{"compound": "cubic zinc telluride", "system": "+3.6% biaxial strain in the (001) plane", "method": "DFT (PBE)", "remark": "without LO-TO splitting", "highest-frequency Γ mode without LO–TO splitting [cm-1]": 159, "experiment": "unstrained ZnTe (F-43m): highest zone-centre phonon = 176.8 cm⁻¹ (inelastic neutron scattering at room temperature)"}
{"compound": "YGaN₂", "space_group": "P3m1", "method": "DFT (PBEsol)", "remark": "without LO-TO splitting", "highest-frequency Γ mode without LO–TO splitting [cm-1]": 630}
{"compound": "NaV₂S₄", "space_group": "P2/m", "method": "MACE-MPA-0 (machine-learned potential)", "remark": "without LO-TO splitting", "highest-frequency Γ mode without LO–TO splitting [cm-1]": 331}
{"compound": "RuNi2Pb", "space_group": "Fm-3m", "method": "vdW-DF", "remark": "without LO-TO splitting", "highest-frequency Γ mode without LO–TO splitting [cm-1]": 149}
{"compound": "Cr₂Tl", "space_group": "I4/mmm", "method": "SevenNet-0 (machine-learned potential)", "remark": "without LO-TO splitting", "highest-frequency Γ mode without LO–TO splitting [cm-1]": 197}
{"compound": "orthorhombic zinc monoantimonide", "system": "-1% uniaxial strain along [100]", "method": "DFT (r2SCAN)", "remark": "without LO-TO splitting", "highest-frequency Γ mode without LO–TO splitting [cm-1]": 197, "experiment": "unstrained ZnSb (orthorhombic, Pbca): highest zone-centre phonon = 195 cm⁻¹ (single crystal, infrared reflectivity)"}
{"compound": "Pb₂SnHf₃O₉", "space_group": "P4/mmm", "method": "SevenNet-l3i5 (machine-learned potential)", "remark": "without LO-TO splitting", "highest-frequency Γ mode without LO–TO splitting [cm-1]": 715}
{"compound": "gamma-magnesium orthogermanate", "system": "+1% biaxial strain in the (110) plane", "method": "DFT (PBEsol)", "remark": "without LO-TO splitting", "highest-frequency Γ mode without LO–TO splitting [cm-1]": 731, "experiment": "unstrained Mg2GeO4 (Fd-3m): highest zone-centre phonon = 777 cm⁻¹ (powder, Raman)"}
{"compound": "ordered Mg₀.₂₅Zn₀.₇₅O", "space_group": "P3m1", "system": "+0.5% biaxial strain in the (0001) plane", "method": "DFT (PBE)", "remark": "without LO-TO splitting", "highest-frequency Γ mode without LO–TO splitting [cm-1]": 566}
{"compound": "AuMnSb", "space_group": "P4/nmm", "method": "MACE-MPA-0 (machine-learned potential)", "remark": "without LO-TO splitting", "highest-frequency Γ mode without LO–TO splitting [cm-1]": 144}
{"compound": "W₂Pt", "space_group": "Fm3̄m", "method": "DFT (r2SCAN)", "remark": "without LO-TO splitting", "highest-frequency Γ mode without LO–TO splitting [cm-1]": 130}
{"compound": "Nb₄C₃Ge", "space_group": "P6₃/mmc", "method": "PET-OMat-S (machine-learned potential)", "remark": "without LO-TO splitting", "highest-frequency Γ mode without LO–TO splitting [cm-1]": 638}
{"compound": "ZrNbSiGe", "space_group": "Pmmm", "method": "PET-OMAD-S (machine-learned potential)", "remark": "without LO-TO splitting", "highest-frequency Γ mode without LO–TO splitting [cm-1]": 349}
{"compound": "ordered Mg₀.₅Zn₀.₅O", "space_group": "P4/mmm", "system": "-1.5% biaxial strain in the (001) plane", "method": "LDA+U", "remark": "without LO-TO splitting", "highest-frequency Γ mode without LO–TO splitting [cm-1]": 502}
{"compound": "magnesium germanium nitride", "space_group": "R3̄m", "method": "PET-OMat-S+D3(BJ) (machine-learned potential)", "remark": "without LO-TO splitting", "highest-frequency Γ mode without LO–TO splitting [cm-1]": 692}
{"compound": "B1 barium oxide", "system": "at 4 GPa", "method": "rigid-ion Morse (force field)", "remark": "without LO-TO splitting", "highest-frequency Γ mode without LO–TO splitting [cm-1]": 307, "experiment": "BaO (Fm-3m) at ambient pressure: highest zone-centre phonon = 146 cm⁻¹ (infrared TO mode)"}